Calculated properties

Within MACE-MPA-0 (machine-learned potential), the Ni-Au-Cd-Zn compound NiAu2CdZn4 (R-3m, #166) is found to have an atomic volume of 15.6 Å3/atom.

CsCl-type BrRb (uniaxial [110] strain of +2.25%, laterally clamped) was studied in GGA-PBEsol, where its hole conductivity effective mass (directional harmonic mean) equals 1.119 m0, its strain energy equals 1.209 meV/atom and its longitudinal stress in uniaxial tension (+) or compression (−) equals 0.606 GPa.

anatase O2Ti was studied in HSE06, where its calculated electronic band gap equals 3.57 eV. As measured, O2Ti (I41/amd) has a band gap of 3.2 eV (anatase).

Within GGA-PBEsol, Pb2ScNbO6 (Amm2) (on the lattice of Pb2InNbO6) is found to have a mean NN distance of 2.035 Å and a mean Sc-site bond distance (CN = 6) of 2.128 Å.

Within LDA, CrFeBi2 (P-3m1) (on the lattice of CrFeSb2) (remark: doubtful: the run may have ended in a false, metastable or unconverged electronic or spin state) is found to have a density of states N(E) averaged over approximately EF ± 0.2 eV of 1.971 states/eV per atom, a ⟨vF⟩ of 1.540 10⁵ m/s and a highest spin moment of any atom of 0.000 μB.

Within mBJ, the copper bismuth oxide CuBiO2 (P3m1, #156) (under 8 GPa pressure) (remark: doubtful) is found to have a hole conductivity effective mass (directional harmonic mean) of 2.925 m0.

A two-dimensional structure of HfSSe5Sn2 was studied in GGA-PBEsol, where its VBM depth below vacuum equals 5.88 eV.

the Co-Fe compound Co3Fe (Pm-3m, #221) was studied in GGA-PBE, where its magnetization M equals 1.88 μB per atom.

Within GLLB-SC, GeO8Ti2Zr (P2, #3) (+1.5% [010] uniaxial strain) is found to have an average electron effective mass of 1.62 m0.

Within LDA (VWN), a two-dimensional structure of NbPt2S3Se3 is found to have a calculated electronic band gap of 0.00 eV.

Within SevenNet-l3i5 (machine-learned potential), the indium copper oxide InCu3O2 (Pmma, #51) is found to have a formation energy of -0.46 eV/atom.

CSi (P3m1, #156) was studied in r2SCAN+rVV10, where its density of states N(E) averaged over approximately EF ± 0.2 eV equals 0.241 states/eV per atom.

1T-HfS2 (P-3m1, #164) was studied in GGA-PBE, where its calculated minimum direct energy gap equals 1.783 eV.

anti-Ruddlesden-Popper Sr4Sb2O (I4/mmm) was studied in GGA-PBE, where its hole conductivity effective mass (directional harmonic mean) equals 0.272 m0, its modulus of rigidity (Hill average) equals 27.71 GPa, its VRH Young's modulus equals 67.93 GPa, its single-crystal elastic constant C11 equals 85.87 GPa and its single-crystal elastic constant C12 equals 19.73 GPa.

the silver antimonide Ag3Sb (Pm-3m, #221) (under 15 GPa pressure) was studied in GGA-PBEsol, where its cell length a equals 4.054 Å, its density ρ equals 11.10 g/cc, its mean NN distance equals 2.866 Å, its smallest first-neighbour distance of antimony equals 2.866 Å, its maximum first-shell bond length around antimony equals 2.866 Å and its relative volume variation equals -10.37 %. In experiments on Ag3Sb (dyscrasite, Pmm2) at ambient pressure, the density is 9.74 g/cm³.

the calcium gallium nitride Ca3GaN3 (P4/mmm, #123) was studied in GGA-PBEsol, where its atomic volume equals 15.8 Å3/atom.